First-principles data

We ran PBEsol on KCO3 (R-3c) and found that its V/N is 17.6 A^3/atom. As measured, KCO3 (P21/c) has a volume of 14.96 Å³/atom (diffraction).